Computed values

With rSCAN, we obtain for Sn5C7Si4 (P3m1) a formation energy of 0.93 eV per atom.
Calculations on ordered W0.75Mo0.25Se2 (P-6m2) (+1% biaxial strain in the (0001) plane) with PBE+D3(BJ) yield a mh* (harmonic average over directions) of 0.820 m_e, a strain energy of 2.669 meV per atom and a ⟨σ∥⟩ (tension positive) of 2.215 GPa.
Calculations on Nb2TaP3 (I4/mmm) (at 4 GPa) with LAK yield an electronic DOS in a window of about ±0.2 eV centered on the Fermi energy of 0.686 states/eV per atom.
Calculations on Pt3Pd (P4/mmm) with PBEsol yield a density ρ of 19.34 g/cc, a mean nearest-neighbour distance of 2.755 Å, a unit-cell parameter a of 2.760 Å, a length of lattice vector c of 7.798 Å and a mean Pt-site bond distance (CN = 12) of 2.760 Å.
With GFN1-xTB (tight binding), we obtain for AlAs (Pa-3) a K0 of 67 GPa. When AlAs (F-43m) is measured, the bulk modulus is 74 GPa (X-ray diffraction in a diamond anvil cell).
Calculations on In2Ca2O5 (Pmm2) with r2SCAN (remark: doubtful) yield a mh* (harmonic average over directions) of 1.466 m_e.
Calculations on TlLa3 (Pm-3m) (+2.4% biaxial strain in the (001) plane, other dimensions held) with r2SCAN yield a theoretical bandgap energy of 0.00 eV. In experiments on unstrained TlLa3 (L1_2, AuCu3 type, Pm-3m), the band gap is 0 eV (a metal, no gap).
Calculations on ordered Ga0.5Al0.5Sb (P3m1) with PET-OMAD-S (machine-learned potential) yield an isotropic shear modulus μ (Hill approximation) of 26.27 GPa, a Hill Young's modulus EH of 66.81 GPa, a c11 of 84.98 GPa, a c12 of 33.44 GPa, a c13 of 25.14 GPa and a c33 of 101.2 GPa.
With SevenNet-l3i5 (machine-learned potential), we obtain for Ti2TaBa3O9 (P4/mmm) a minimum optical phonon frequency ω_min at the Γ point (imaginary modes negative) of 61.17 cm^-1.
Calculations on ordered Ta0.5Nb0.5P2 (Cm) (+3.6% uniaxial strain along [100], other dimensions held) with PET-MAD-S 1.6 (machine-learned potential) yield a strain energy of 18.31 meV per atom and a σ_uniaxial (tensile > 0) of 9.809 GPa.
Calculations on V2LiO4 (Fd-3m) (+1.5% biaxial strain in the (001) plane, other dimensions held) with CHGNet 0.3.0 (machine-learned potential) yield a strain energy of 1.488 meV per atom and a ⟨σ∥⟩ (tension positive) of 1.549 GPa.
With PBE, we obtain for SnCoO3 (R-3) (remark: not the ground state; doubtful) an electronic DOS in a window of about ±0.2 eV centered on the Fermi energy of 0.244 states/eV per atom.
Calculations on MnCoSr2O5 (P4/mmm) (+2.4% uniaxial strain along [001], other dimensions held) with BLYP yield an electronic DOS in a window of about ±0.2 eV centered on the Fermi energy of 0.658 states/eV per atom, a spin polarisation near the Fermi level of -74.25 % and a maximum local spin moment of 2.956 μB.
With PET-OMat-S (machine-learned potential), we obtain for Ni3CoB2 (Fmm2) (-1.5% uniaxial strain along [001]) a V/N of 8.6 Å^3/atom.
Calculations on Ti2CaSrO6 (I-42m) with PBEsol yield a minimum optical phonon frequency ω_min at the Γ point (imaginary modes negative) of -81.90 cm^-1.
Calculations on MoW2S6 (P3m1) with r2SCAN+D3(BJ) yield a theoretical minimum direct energy gap of 1.596 eV.
Calculations on WGeSi (Cm) with LDA yield a V/N of 13.9 Å^3/atom.
Calculations on Bi2S2Te (I41md) with rev-vdW-DF2 yield a V/N of 31.7 Å^3/atom.
With GFN1-xTB (tight binding), we obtain for WMoSSe3 (P3m1) (+3% shear strain between [1-100] and [11-20]) (remark: doubtful) an electron band mass of 0.90 m_e.
Calculations on A15 V3As (Pm-3n) (+1.5% biaxial strain in the (110) plane, other dimensions held) with r2SCAN yield a strain energy of 8.716 meV per atom and a ⟨σ∥⟩ (tension positive) of 6.902 GPa.
Calculations on GaIn2Se2S2 (P3m1) (at 8 GPa) with LDA yield a V/N of 21.5 Å^3/atom.
With PBE, we obtain for PTaO4 (Cmcm) a formation energy of -2.10 eV per atom.
With SevenNet-l3i5 (machine-learned potential), we obtain for Al4ZnMgO8 (F-43m) a K0 of 187 GPa.
With LDA, we obtain for TiN a K0 of 319 GPa. Measurements on it find a bulk modulus of 288 GPa (rock salt (B1)).
Calculations on zinc blende GaN with mBJ yield an electron band mass of 0.22 m_e. Experimentally, GaN (F-43m) has an electron mass of 0.15 m_e (zincblende, band edge).
Calculations on AgLiBaGeSe4 (I-4) (+3% uniaxial strain along [001], other dimensions held) with r2SCAN (remark: without LO-TO splitting) yield a top zone-centre optical mode of 300 cm^-1.
Calculations on InAg2 (P63/mmc) with PBE yield a V/N of 19.8 Å^3/atom.
Calculations on ScLa (P4/mmm) (+2% biaxial strain in the (001) plane) with PET-OMat-S (machine-learned potential) yield a V/N of 31.2 Å^3/atom.
Calculations on NbTaTi2N4 (Pmm2) with SevenNet-0 (machine-learned potential) yield an isotropic shear modulus μ (Hill approximation) of 113.3 GPa, a Hill Young's modulus EH of 303.1 GPa, a Hill-averaged Poisson ratio of 0.338, a longitudinal acoustic velocity (polycrystalline average) of 7.327 km/s, a polycrystalline transverse sound velocity of 3.626 km/s and a Debye characteristic temperature from elastic data of 557.8 K.
With HSE06@PBE, we obtain for Y2O3 (P-3m1) (on the lattice of La2O3) a theoretical minimum direct energy gap of 4.875 eV. When unstrained Y2O3 (Ia-3) is measured, the band gap is 5.6 eV (approximate).
Calculations on W4Nb3 (Cm) (+3% shear strain between [010] and [001]) with PBE yield a strain energy of 5.120 meV per atom and a shearing stress (τ) of 3.213 GPa.
With PBEsol, we obtain for NbZrV2Si4 (Pmm2) an electronic DOS in a window of about ±0.2 eV centered on the Fermi energy of 0.701 states/eV per atom.